Computed values

With r2SCAN, we obtain for ThZnSnO in P4/nmm a net spin moment of 0.00 μ_B/atom. With r2SCAN, we obtain for Mn2IrAu2 in I4/mmm, #139 a bulk modulus K of 155 GPa. Calculations on HgMn2O4 in I41/amd, #141 with a study of an altermagnet's splitting in HSE06 (with r²SCAN+U's k-mesh correction) yield an average altermagnetic spin splitting (HSE06) of 0.083 eV. With r²SCAN+U, we obtain for Ac2CoInO6 in C2/m, #12 an atomic volume of 13.0 Å³/atom. With r²SCANh, we obtain for CaLu2HfO6 in P-1, #2 a computed band-gap energy of 6.29 eV. Calculations on Cd2(CN2)F2 in C2/m with r2SCAN yield a net spin moment of 0.00 μ_B/atom. Calculations on Rb2NaMoF6 in Fm-3m with r²SCAN+U yield a computed minimum direct band gap of 4.79 eV. With r²SCAN+rVV10, we obtain for Rb2NaGdCl6 in Fm-3m, #225 a ΔEf of -2.45 eV per atom. Calculations on KInSe2 in I-42d, #122 with r2SCAN yield a high-frequency dielectric constant ε∞ (r2SCAN) of 4.77. With r²SCAN+rVV10, we obtain for K2NaCuCl6 in Fm-3m, #225 a saturation magnetisation μ_0M_s of 0.00 T. Calculations on K2FeVO5 in C2, #5 with r²SCAN+U yield a density ρ of 2.79 g/cc and an E_compound − E_competing phases of 68 meV atom⁻¹. With r²SCAN+U, we obtain for LiV2O5 in Pmn21 a net spin moment of 0.00 μ_B/atom. Calculations on Tl2CdSnTe4 in I-42m with r2SCAN yield a density ρ of 7.02 g/cc, an E_compound − E_competing phases of -8 meV atom⁻¹ and an E_coh of 2.59 eV per atom. Calculations on Y3Ni13B2 in P6/mmm with PBE yield a ΔEf of -0.43 eV per atom. With r²SCAN+rVV10, we obtain for RuBr2Cl6 in P-1, #2 (remark: the magnetic order is undecided) a net spin moment of 0.00 μ_B/atom. With HSE06, we obtain for BeHCl in Cmc21 a computed band-gap energy of 6.80 eV. Calculations on Sb2O3 (antimony trioxide) in Iba2, #45 with HSE06 yield a computed band-gap energy of 2.95 eV. Experimentally, Sb2O3 (phase not stated) has a band gap of 4.2 eV. Calculations on Mn3FeC2 in Pm with r2SCAN yield an atomic volume of 10.2 Å³/atom. Calculations on PbBrF (lead fluorobromide) in P4/nmm, #129 with r2SCAN yield an atomic volume of 22.5 Å³/atom. As measured, it has a volume of 22.10 Å³/atom (diffraction). With r2SCAN, we obtain for LiSc2NbC2 in R-3m a net spin moment of 0.00 μ_B/atom. With r²SCAN+D4, we obtain for Ag2PSe3 (silver hexaselenohypodiphosphate) in R-3, #148 a ΔEf of -0.12 eV per atom. With r2SCAN, we obtain for Cs2BaSnF6 in R3, #146 a net spin moment of 0.00 μ_B/atom. With r2SCAN, we obtain for NaMgBi in P-62m, #189 a ΔEf of -0.46 eV per atom. Calculations on RhTe6Cl3 in R-3c, #167 with r²SCAN+rVV10 yield a density ρ of 5.09 g/cc, an E_compound − E_competing phases of 45 meV atom⁻¹ and an E_coh of 2.92 eV per atom. Calculations on Si2H6ClF in P21, #4 with r²SCAN+D4 yield a ΔEf of -0.59 eV per atom. Calculations on KIBr2 in Pnma, #62 with r²SCAN+rVV10 yield a computed minimum direct band gap of 2.26 eV. Calculations on Cs3NiO6 in P-1 with a learned potential, which relaxed it where DFT didn't yield a MLIP-relaxed volume of 22.34 Å³/atom, a MLIP formation energy of the MLIP-relaxed structure of -1.098 eV per atom and an energy above hull (E_hull) from relaxation with only a machine learning interatomic potential of 20 meV atom⁻¹. Calculations on Hf2WO7 in C2, #5 with PBE yield an atomic volume of 12.7 Å³/atom. Calculations on hexagonal cesium copper trichloride in P6122, #178 with r2SCAN yield a ΔEf of -1.41 eV per atom. With r²SCAN+rVV10, we obtain for HgPt2I6 in P1, #1 a net spin moment of 0.00 μ_B/atom. Calculations on Li7MgN3 in R-3m, #166 with r2SCAN yield a ΔEf of -0.52 eV per atom. With r2SCAN, we obtain for FeCoP in F-43m, #216 an atomic volume of 11.6 Å³/atom.